{"formula": "Al2 Ga3 N6 Sb1", "sg": "Cm", "xc": "DFT-PBE", "D_calc [g/cm³]": 5.263, "mean nearest-neighbour distance [Å]": 1.951, "a [Å]": 11.96, "b lattice parameter [Å]": 3.208, "c [Å]": 8.044, "conventional unit-cell parameter β [degrees]": 106.5}
{"formula": "Sr2NiWO6", "sg": "I4/m", "xc": "DFT (LDA)", "volume per atom [Å3/atom]": 11.7, "lab value": "volume = 12.22 Å³/atom (diffraction)"}
{"formula": "Sr2NiMoO6", "sg": "Fm-3m", "case": "at 4.5 GPa", "xc": "PBEsol+U", "calculated band gap [eV]": 1.93, "lab value": "Sr2NiMoO6 (I4/m): band gap = 2.1 eV (nanostructure, optical absorption)"}
{"formula": "SnHgSeTe", "sg": "Pmm2", "case": "+4.5% uniaxial strain along [010]", "xc": "DFT (r2SCAN)", "volume per atom [Å3/atom]": 29.5}
{"formula": "Mg1 O4 Sn1 Zn2", "sg": "Cm", "case": "+4.5% uniaxial strain parallel to [001]", "xc": "rev-vdW-DF2", "maximum first-shell Sn–neighbour separation r_max [Å]": 2.373, "strain averaged over the two transverse directions [%]": -1.170}
{"formula": "Al1 As4 In3", "sg": "Pmmm", "xc": "DFT-PBE", "electronic density of states near the Fermi level (within about 0.2 eV) [states/eV per atom]": 0.367}
{"formula": "AgCu2Sn", "sg": "Pm", "xc": "SCAN", "electronic density of states near the Fermi level (within about 0.2 eV) [states/eV per atom]": 0.234}
{"formula": "W3MoS8", "sg": "P-6m2", "case": "-4.5% biaxial strain in the (0001) plane, other dimensions held", "xc": "PBE+D3(BJ)", "strain energy Es [meV/atom]": 74.12, "mean in-plane stress (negative in compression) [GPa]": -16.49}